Simulation summary

barium tantalum titanium oxide (Ba3TaTi2O9) (P4/mmm, No. 123), P = 9 GPa | PBE | average DOS within approximately ±0.4 eV of the Fermi level: 0.180 states/eV per atom
LaSO (Cmce, No. 64), [100] axis strained uniaxially by +0.75% | PBEsol+D3(BJ) | calculated energy gap: 1.32 eV [experiment: unstrained LaSO (Cmce): band gap = 2.56 eV (powder, diffuse reflectance)]
antifluorite potassium hexabromorhenate, (111) in-plane biaxial strain of +2% | HSE06@PBE (remark: not the ground state) | calculated energy gap: 2.59 eV
MoSn (P213) | TPSS (remark: doubtful: it includes the strain energy of another functional's geometry) | formation energy: 0.16 eV/atom
HfTaNbC3 (P3m1) | TPSS | average DOS within approximately ±0.2 eV of the Fermi level: 0.275 states/eV per atom
CdZnMn4O8 (F222), -1.5% biaxial strain in the (001) plane | LDA+U | maximum local spin moment: 3.783 Bohr magnetons
scandium bismuth oxide (ScBiO3) (R3c, No. 161) | PBE | formation energy: -2.34 eV/atom
Zn2Hg2S3Se (R3m) | Stillinger-Weber (force field) | minimum optical phonon frequency ω_min at the Γ point (imaginary modes negative): 40.21 cm⁻¹
europium mercury phosphide (EuHg2P4) (Fddd, No. 70) | PBE+U | maximum local spin moment: 6.760 Bohr magnetons
BN (F-43m) | PBE+D3(BJ) | mean atomic volume: 5.9 Å3/atom [experiment: volume = 5.91 Å³/atom (diffraction)]
alpha-calcium, [001] axis strained uniaxially by -1% | MEAM (force field) | strain energy Es: 0.145 meV per atom | longitudinal stress in uniaxial tension (+) or compression (−): -0.105 GPa
NiZnPb2 (P-3m1) | PBEsol | mean atomic volume: 20.7 Å3/atom
cobalt nickel tin sulfide (Co3Ni3Sn4S4) (Cm, No. 8), (001) in-plane biaxial strain of +0.8% | PBEsol | average DOS within approximately ±0.4 eV of the Fermi level: 0.640 states/eV per atom | strain energy Es: 1.045 meV per atom | average in-plane stress (σxx + σyy)/2 (tensile > 0): 1.339 GPa
Ta2Mo2S5Se3 (Pm, No. 6) | SCAN (remark: doubtful) | average DOS within approximately ±0.4 eV of the Fermi level: 0.433 states/eV per atom
molybdenum disulphide, two-dimensional crystal, +2.4% equibiaxial in-plane strain | LDA | hole eff. mass (directional harmonic avg.): 1.968 m₀
Sc-Rh compound ScRh (Pm-3m, No. 221), at the lattice parameters of YRh | SCAN | average DOS within approximately ±0.2 eV of the Fermi level: 0.449 states/eV per atom